formula	space group	functional	result	experimental value
Ba2Mo2F11	P32, no. 145	r2SCAN+U shifted to the HSE06 gap	refractive index perpendicular to the c axis at 589 nm 1.61; index of refraction for c-polarized light (589 nm) 1.60	-
Ca(VO)2(PO4)2·4H2O	P1, no. 1	r2SCAN+U shifted to the HSE06 gap	RI at 589 nm (vibration direction 29° from a) 1.68; principal refractive index at 589 nm (29° from b) 1.68; 589 nm index of refraction with vibration direction nearly normal to (001) 1.82	-
Li2AgPdF6	P1, no. 1	r2SCAN shifted to the HSE06 gap	refractive index at 589 nm for light polarized almost perpendicular to the bc plane 2.00; principal refractive index at 589 nm (42° from b) 2.14; n (λ = 589 nm, E at 42° to c) 2.36	-
TeSe4	Cc	r2SCAN+rVV10 shifted to the HSE06 gap	n (λ = 589 nm, E at 31° to c) 3.55; RI at 589 nm (vibration direction 59° from a) 3.76; b-axis refractive index at 589 nm 4.30	-
SiSeBr	P2/m, no. 10	r2SCAN+rVV10 shifted to the HSE06 gap	n (λ = 589 nm, E at 4° to c) 2.12; refractive index at 589 nm for light polarized almost perpendicular to the bc plane 2.31; b-axis refractive index at 589 nm 2.42	-
MgBr2·9H2O	C2/c, no. 15	r2SCAN+rVV10 shifted to the HSE06 gap	b-axis refractive index at 589 nm 1.54; refractive index at 589 nm for light polarized almost perpendicular to the bc plane 1.55; n (λ = 589 nm, E at 5° to c) 1.58	-
Zn(NH3)2Cl2	Ima2, no. 46	r2SCAN+rVV10 shifted to the HSE06 gap	n (E ∥ a, λ = 589 nm) 1.64; b-axis refractive index at 589 nm 1.67; index of refraction for c-polarized light (589 nm) 1.69	Zn(NH3)2Cl2 (Imma): refractive index = 1.618 (at 589 nm, middle principal value); Zn(NH3)2Cl2 (Imma): refractive index = 1.624 (powder, at 589 nm, greatest principal value, grain immersion in white light)
KLiZnSe2	I-4m2, no. 119	r2SCAN shifted to the HSE06 gap	refractive index perpendicular to the c axis at 589 nm 2.32; index of refraction for c-polarized light (589 nm) 2.29	-
LiAgBr2	P3m1, no. 156	r2SCAN+rVV10 shifted to the HSE06 gap	refractive index perpendicular to the c axis at 589 nm 1.85; index of refraction for c-polarized light (589 nm) 1.88	-
BaCo2Sn4O11	C2/c	r2SCAN+U shifted to the HSE06 gap	589 nm index of refraction with vibration direction nearly normal to (001) 1.98; RI at 589 nm (vibration direction 5° from a) 2.03; refractive index at 589 nm nearly normal to the ac plane 2.04	-
ThSe2Br2	C2/m, no. 12	r2SCAN+rVV10 shifted to the HSE06 gap	n (λ = 589 nm, E at 53° to c) 2.20; b-axis refractive index at 589 nm 2.28; RI at 589 nm (vibration direction 32° from a) 2.50	-
CsOsO3N	Pnma	r2SCAN shifted to the HSE06 gap	n (E ∥ a, λ = 589 nm) 2.05; b-axis refractive index at 589 nm 1.92; index of refraction for c-polarized light (589 nm) 1.98	-